NiAl (R-3m), H_i^0, 32-atom supercell under +1.6% (0001) biaxial strain ({111} of the parent cubic lattice) by DFT (PBE) → electronic DOS in a window of about ±0.4 eV centered on the Fermi energy 0.466 states/eV per atom
VCoSi (Pnma), (010) surface, 3.5 Å film by DFT (PBEsol) (remark: doubtful) → electronic DOS in a window of about ±0.2 eV centered on the Fermi energy 0.824 states/eV per atom
BiSb3S3Te3, Va_S^0 (next to 2 Bi and 1 Sb) in a sheet, 20-atom supercell by DFT (PBEsol) (remark: doubtful) → VBM depth below vacuum 4.87 eV
beta-Co by DFT-LDA → electronic DOS in a window of about ±0.2 eV centered on the Fermi energy 1.132 states/eV per atom, average Fermi velocity 3.778 10⁵ m/s, spin polarisation in the vicinity of the Fermi level -73.26 %, maximum spin magnetic moment on a single atom 1.657 μ_B [experiment: Co (cubic close-packed (fcc), nanocrystalline, Fm-3m): ordered moment 1.8 μB (film, 21.6 nm, for Co, 300 K, SQUID magnetometry)]
ZrCoH3 (100) (Cmcm), 3.5 Å thin film by CHGNet 0.3.0 (machine-learned potential) → specific surface energy 0.73 J/m2
Ni2Cu5 (100) (C2/m), 12.4 Å thin film by vdW-DF-C09 → vacuum work function 4.56 eV
Pb3Sn2Se2Te3 (Imm2), (010) surface, 12.5 Å film by DFT (PBEsol) → electron affinity (EA) 3.64 eV
B1 PbSe (110), 8.7 Å thin film by DFT (PBE) → electron affinity (EA) 3.60 eV [experiment: PbSe (Fm-3m): electron affinity 4.2 eV]
AgCuAl2O4 (P-6m2) by PBE+D4 → calculated E_gap 1.03 eV
NbPdSi (Pnma) by DFT (PBE) → electronic DOS in a window of about ±0.4 eV centered on the Fermi energy 0.566 states/eV per atom
behierite (BTaO4) by DFT (PBEsol) → lattice parameter a 6.219 Å, cell length c 5.480 Å, mass per unit volume 8.016 g/cm^3, mean NN distance 1.565 Å, shortest nearest-neighbor distance 1.470 Å [experiment: a = 6.213, c = 5.486 Å (zircon type), density 7.86 g/cm³ (behierite)]
diamond cubic Si (111), d_slab = 12.6 Å, hydrogen termination by DFT-LDA → surface energy γ relative to the bulk crystal and gas-phase H2 0.013 J/m2
MgY2NiCu (Cmmm) by r2SCAN meta-GGA (remark: doubtful: it includes the strain energy of another functional's geometry) → ΔEf -0.30 eV atom⁻¹
Fe2CoPt2Mn2Ni (C2/m) by RPBE → electronic DOS in a window of about ±0.4 eV centered on the Fermi energy 1.058 states/eV per atom, spin polarisation in the vicinity of the Fermi level -35.29 %, maximum spin magnetic moment on a single atom 3.406 μ_B
HfSiO4 (I41/amd), Sb_Hf, 1 in every 6 substituted by PET-OMat-S (machine-learned potential) → energy of substitution 8.27 eV
KLaFeTaO6 (P4mm), Va_O^0 (site 4 of 4), 30-atom supercell, elemental reference states by AM05 (remark: not the ground state; doubtful: it includes the strain energy of another functional's geometry) → E_f 3.63 eV
CdZnO2 (11-20) (R3m), 5.1 Å thin film by CHGNet 0.3.0 (machine-learned potential) → specific surface energy 0.54 J/m2
TaNbVCN2 (Pm) by DFT (PBE) → electronic DOS in a window of about ±0.4 eV centered on the Fermi energy 0.296 states/eV per atom
anti-Ruddlesden–Popper Ca4Bi2O (100), 4.7 Å thin film by DFT (PBEsol) → VBM depth below vacuum 3.30 eV
Na3OCl (Pm-3m) by DFT (PBE) → average electron effective mass 0.36 m0
Pb2HfRuO6 (P4/mmm) by DFT (PBE) → mass per unit volume 9.750 g/cm^3, mean NN distance 2.182 Å, lattice parameter a 5.748 Å, cell length c 4.072 Å, mean interatomic distance between lead and its 12 nearest neighbouring atoms 2.876 Å
BiSbSe2Te, two-dimensional (2D) nanosheet by HSE03 (remark: doubtful) → electron affinity (EA) 4.63 eV
Cd3ZnTe4 (010) (Cm), 11.3 Å thin film by revPBE+D3(BJ) (remark: doubtful: it includes the strain energy of another functional's geometry) → specific surface energy 0.42 J/m2
Ga3Al3As5Sb (P1), Va_As^0 (site 2 of 5), 24-atom supercell by r2SCAN meta-GGA → average outward breathing displacement of the defect's nearest neighbours -0.074 Å, largest atomic shift in the host crystal 0.558 Å